Simulation summary

Formula & Space group & Case & Functional & Average volume per atom [Å³ per atom] & experimental value \\
\hline
LaLuTaNbO8 & #3 & -2% biaxial strain parallel to (010) & DFT-PBEsol & 12 & - \\
Ca2Cu6P5 & #139 & - & DFT-PBE & 15 & - \\
CdMg2As2 & #164 & - & MACE-MPA-0+D3(BJ) (machine-learned potential) & 22 & - \\
MnFePd3Ni3 & #99 & - & MACE-MPA-0 (machine-learned potential) & 13 & - \\
Hf3SnS3Se5 & #156 & - & vdW-DF-C09 & 24 & - \\
CuAu-ordered GaAlN2 & - & +3% uniaxial deformation along [001] & revTPSS & 11 & - \\
CuAu-I ordered InGaAs2 & P-4m2 & - & DFT (LDA) & 25 & - \\
ZrTaN2 & #187 & -2.25% uniaxial deformation along [11-20] & DFT-PBE & 11 & - \\
MgCl2 & #51 & - & r2SCAN+D4 & 23 & MgCl2 (P-3m1): volume = 22.68 Å³/atom (diffraction) \\
CdZnTe2 & P3m1 & - & PBE+D3(BJ) & 31 & - \\
MgZnO2 & Pmn21 & - & WC & 12 & - \\
InB3N3P & #25 & - & MACE-MPA-0+D3(BJ) (machine-learned potential) & 13 & - \\
LaBrCl2 & #6 & -1.5% uniaxial deformation along [100] & SevenNet-0 (machine-learned potential) & 29 & - \\
HfTiO4 & #115 & under 20 GPa pressure & SevenNet-0 (machine-learned potential) & 10 & - \\
K2TaSbO6 & #123 & - & DFT (LDA) & 12 & - \\
ScCdInO4 & R3m & - & DFT-PBE & 14 & - \\